formula  symmetry  case  experimental value  functional  result
BaCd2Sb2  P-3m1  -  a = 4.77, c = 8.08 Å (single crystal, single-crystal X-ray diffraction)  PBEsol  a-axis length 4.771 angstrom; unit-cell parameter c 7.975 angstrom; mass density 6.397 g/cm^3; average nearest-neighbour interatomic distance 2.995 angstrom
Fe3Co2Ni  #164  -  -  PBEsol  a-axis length 3.959 angstrom; unit-cell parameter c 4.851 angstrom; mass density 8.678 g/cm^3; average nearest-neighbour interatomic distance 2.416 angstrom
KAuO2  #63  ε_[001] = +1%, uniaxial  unstrained KAuO2 (Pmmm): density = 7.06 g/cm³ (X-ray powder diffraction)  PBE  a-axis length 4.506 angstrom; lattice constant b 11.98 angstrom; unit-cell parameter c 6.132 angstrom; mass density 5.380 g/cm^3; average nearest-neighbour interatomic distance 2.201 angstrom; shortest K–neighbor distance in the first coordination shell 2.718 angstrom
CaHf2O5  #63  (001)-plane biaxial strain: -0.75%  -  r2SCAN  a-axis length 3.913 angstrom; lattice constant b 10.62 angstrom; unit-cell parameter c 10.98 angstrom; mass density 6.946 g/cm^3; average nearest-neighbour interatomic distance 2.038 angstrom; shortest Hf–neighbor distance in the first coordination shell 1.961 angstrom
MnB2  #191  -  a = 3.008 Å (C32), density = 5.3 g/cm³ (hexagonal, 298 K)  PBEsol  a-axis length 2.987 angstrom; unit-cell parameter c 2.881 angstrom; mass density 5.710 g/cm^3; average nearest-neighbour interatomic distance 1.899 angstrom
Ta6CN5  #10  -  -  PBEsol  a-axis length 5.365 angstrom; lattice constant b 3.113 angstrom; unit-cell parameter c 7.584 angstrom; mass density 15.31 g/cm^3; average nearest-neighbour interatomic distance 2.174 angstrom; β angle of the conventional unit cell 90.18 °
FeB-type TiSi  Pnma  +3.6% biaxial strain in the (001) plane  TiSi (Pnma): a = 6.55, b = 3.64, c = 4.99 Å (published cell of synthetic TiSi, on the paper's own axes); unstrained TiSi (Pnma): density = 4.21 g/cm³ (X-ray)  r2SCAN  a-axis length 6.744 angstrom; lattice constant b 3.764 angstrom; unit-cell parameter c 4.902 angstrom; mass density 4.054 g/cm^3; average nearest-neighbour interatomic distance 2.500 angstrom; shortest Ti–neighbor distance in the first coordination shell 2.565 angstrom
cubic ZnSe  -  -  a = 5.66 Å (cF8), density = 5.266 g/cm³  PBE  a-axis length 5.737 angstrom; mass density 5.079 g/cm^3; average nearest-neighbour interatomic distance 2.484 angstrom; shortest Zn–neighbor distance in the first coordination shell 2.484 angstrom; distance from zinc to the furthest atom in its first coordination sphere 2.484 angstrom
Sn2Ge3Si3  Cm  -  -  r2SCAN  a-axis length 13.63 angstrom; lattice constant b 4.099 angstrom; unit-cell parameter c 7.113 angstrom; mass density 4.575 g/cm^3; average nearest-neighbour interatomic distance 2.464 angstrom; β angle of the conventional unit cell 99.76 °
K2GeBr6  P4/mnc  -  -  r2SCAN  a-axis length 7.200 angstrom; unit-cell parameter c 10.84 angstrom; mass density 3.725 g/cm^3; average nearest-neighbour interatomic distance 2.706 angstrom; shortest distance between potassium and a neighbouring atom 3.443 angstrom
Mo4S3Se3Te2  #156  -  -  PBE+D3(BJ)  a-axis length 3.275 angstrom; unit-cell parameter c 25.45 angstrom; mass density 6.828 g/cm^3; average nearest-neighbour interatomic distance 2.509 angstrom; shortest S–neighbor distance in the first coordination shell 2.421 angstrom; distance from sulfur to the furthest atom in its first coordination sphere 2.431 angstrom
NbN  #225  -  a = 4.42 Å (rock salt), density = 8.43 g/cm³ (B1 (NaCl))  PBE  a-axis length 4.418 angstrom; mass density 8.232 g/cm^3; average nearest-neighbour interatomic distance 2.209 angstrom
B-type Gd2O3  -  (001)-plane biaxial strain: -3.6%  Gd2O3 (C2/m): a = 14.06, b = 3.572, c = 8.75 Å (powder X-ray diffraction, on the paper's own axes); unstrained Gd2O3 (monoclinic, C2/m): density = 8.298 g/cm³  PBEsol  a-axis length 13.50 angstrom; lattice constant b 3.415 angstrom; unit-cell parameter c 8.861 angstrom; mass density 8.933 g/cm^3; average nearest-neighbour interatomic distance 2.235 angstrom; shortest Gd–neighbor distance in the first coordination shell 2.172 angstrom
Ti4CrN5  #166  P = 3 GPa  -  PBE  a-axis length 2.993 angstrom; unit-cell parameter c 36.05 angstrom; mass density 5.583 g/cm^3; average nearest-neighbour interatomic distance 2.099 angstrom; shortest Ti–neighbor distance in the first coordination shell 2.110 angstrom; distance from titanium to the furthest atom in its first coordination sphere 2.122 angstrom
Ru2Pt  #155  -  -  PBEsol  a-axis length 4.704 angstrom; unit-cell parameter c 13.03 angstrom; mass density 15.86 g/cm^3; average nearest-neighbour interatomic distance 2.676 angstrom
Ta2NbWAl12  Pmmm  at 10 GPa  -  PBEsol  a-axis length 3.749 angstrom; lattice constant b 7.466 angstrom; unit-cell parameter c 8.271 angstrom; mass density 6.903 g/cm^3; average nearest-neighbour interatomic distance 2.641 angstrom; shortest W–neighbor distance in the first coordination shell 2.631 angstrom